First-principles data

At the PET-MAD-S 1.6 (machine-learned potential) level, rock-salt BaSe (space group Fm-3m) shows a volume of 36.5 Å³/atom. As measured, it has a volume of 35.94 Å³/atom (diffraction).
At the r²SCAN level, Zr4CN3 (space group Cmmm, #65) shows a volume of 12.3 Å³/atom.